HSE06 hybrid DFT gives Nb5Mo (C2/m) a theoretical band gap of 0.00 eV.
r2SCAN meta-GGA predicts that tetragonal MgSc4Zr (P4/mmm, no. 123) has a theoretical band gap of 0.00 eV.
DFT (PBEsol) gives tetragonal Ti4AuIn3(1 1 0) (P4/mmm, no. 123) (6.2 Å film) a theoretical band gap of 0.00 eV.
HSE06 hybrid DFT predicts that Hf2AsP (R-3m) has a theoretical band gap of 0.00 eV.
r2SCAN meta-GGA predicts that a two-dimensional structure of monoclinic TaWMo3S10 (Cm, no. 8) (1 layer) has a theoretical band gap of 0.00 eV.
DFT-LDA predicts that orthorhombic Sc6NiZn5 (Cmmm, no. 65) has a theoretical band gap of 0.00 eV.
MS-PBEl gives orthorhombic B5PAs2Sb2(0 1 0) (Imm2, no. 44) (6.9 Å film) a theoretical band gap of 0.37 eV.
HISS+SOC gives monoclinic CsClF2 (C2/m, no. 12) a theoretical band gap of 6.58 eV.
HSEsol gives tetragonal Al2CO(1 1 0) (I-42d, no. 122) (6.2 Å film) a theoretical band gap of 2.18 eV.
DFT (PBEsol) gives orthorhombic WRuCuNi (Pmmm, no. 47) a theoretical band gap of 0.00 eV.
HSE06 hybrid DFT gives tetragonal Rh4Al(1 1 0) (I4/m, no. 87) (4.2 Å film) a theoretical band gap of 0.00 eV.
r2SCAN+SOC gives rhombohedral Pd6AuIn8(0001) (R-3, no. 148) (11.0 Å film) a theoretical band gap of 0.00 eV.
r2SCAN+D4 predicts that a two-dimensional structure of rhombohedral AgSCO3F3 (R-3, no. 148) (2 layers) has a theoretical band gap of 3.30 eV.
WC predicts that MnP-type PtGe (Pnma, no. 62) has a theoretical band gap of 0.00 eV. As measured, PtGe (Pnma) has a band gap of 0 eV (B31, a metal, no gap).
r2SCAN+SOC predicts that the (10-11) surface of BaSi2 (P6/mmm) (11.6 Å film) has a theoretical band gap of 0.00 eV. When bulk BaSi2 (Pnma) is measured, the band gap is 1.24 eV (diffuse reflectance).
HSE06 hybrid DFT predicts that orthorhombic Ba2MgBi2(1 1 0) (Cmc21, no. 36) (19.2 Å film) has a theoretical band gap of 0.94 eV.
HISS predicts that cubic YRhPdIn(1 1 0) (F-43m, no. 216) (7.0 Å film) has a theoretical band gap of 0.00 eV.
DFT-LDA gives monoclinic ordered InGa0.5Al0.5Se3(0 0 1) (C2/c, no. 15) (10.5 Å film) a theoretical band gap of 1.29 eV.
HSE06 hybrid DFT predicts that trigonal LiCaGaF6(11-20) (P312, no. 149) (10.2 Å film) has a theoretical band gap of 7.57 eV.
r2SCAN meta-GGA gives rhombohedral Fe2PtNi(11-20) (R-3m, no. 166) (6.5 Å film) a theoretical band gap of 0.00 eV.
r2SCAN meta-GGA predicts that the (100) surface of CaPdNiAl5 (Imm2) (9.8 Å film) has a theoretical band gap of 0.00 eV.
r2SCAN+D3(BJ) predicts that a two-dimensional structure of monoclinic InAt3 (C2/m, no. 12) (2 layers) has a theoretical band gap of 1.46 eV.
HSE06 hybrid DFT predicts that a slab cut parallel to the (100) plane of TiAu (about 14 Å thick, with Pt for the outermost Au) has a theoretical band gap of 0.00 eV.
HISS gives rhombohedral CdInAsS(11-20) (R3m, no. 160) (10.6 Å film) a theoretical band gap of 2.05 eV.
r2SCAN+rVV10 gives rhombohedral MgNiO3(0001) (R-3, no. 148) (4.5 Å film) a theoretical band gap of 1.85 eV.
HSE06 hybrid DFT gives tetragonal TiCoPtGa(1 0 0) (I-4m2, no. 119) (9.6 Å film) a theoretical band gap of 0.00 eV.
WC gives trigonal Y2ZnGa3 (P3m1, no. 156) a theoretical band gap of 0.00 eV.
HSE03 predicts that monoclinic Ga2AlAsTe3(0 1 0) (Cm, no. 8) (6.1 Å film) has a theoretical band gap of 0.47 eV.
r2SCAN+rVV10 predicts that cubic ZrCoNiZn(1 1 0) (F-43m, no. 216) (4.2 Å film) has a theoretical band gap of 0.00 eV.
optPBE-vdW predicts that hexagonal TaSn2(0001) (P6222, no. 180) (9.8 Å film) has a theoretical band gap of 0.00 eV.
HISS predicts that orthorhombic LaInOSe2(1 1 0) (Aem2, no. 39) (7.9 Å film) has a theoretical band gap of 2.65 eV.
HSEsol gives tetragonal Pb3Sn2SSe4(1 0 0) (I4/mmm, no. 139) (4.2 Å film) a theoretical band gap of 1.89 eV.